{"formula": "HgZn2SeTe2", "sg": "I-4m2, tetragonal", "xc": "Stillinger-Weber (force field)", "bulk modulus [GPa]": 56}
{"formula": "rutile-type WO2", "xc": "LDA", "bulk modulus [GPa]": 331}
{"formula": "GaBP2", "sg": "P-4m2, tetragonal", "xc": "PBE", "bulk modulus [GPa]": 109}
{"formula": "In2Ga5As2Sb5", "sg": "Cm, monoclinic", "xc": "PET-OMat-S (machine-learned potential)", "bulk modulus [GPa]": 43}
{"formula": "lead niobium oxide (PbNbO3)", "sg": "Pm-3m, cubic", "xc": "r2SCAN", "bulk modulus [GPa]": 195}
{"formula": "Sc2Se2Te", "sg": "I-4m2, tetragonal", "xc": "RPBE", "remark": "doubtful: the cell is unstable against strain in DFT", "bulk modulus [GPa]": 47}
{"formula": "ruthenium iridium oxide (RuIr3O8)", "sg": "R-3, rhombohedral", "xc": "MACE-MPA-0 (machine-learned potential)", "bulk modulus [GPa]": 264}
{"formula": "InTe", "sg": "Pnnm", "xc": "MACE-MPA-0 (machine-learned potential)", "remark": "doubtful: it relaxed to a cell whose proportions differ from the given one's by over 8%", "bulk modulus [GPa]": 19, "experiment": "InTe (I4/mcm): bulk modulus = 28.7 GPa (high-pressure diffraction)"}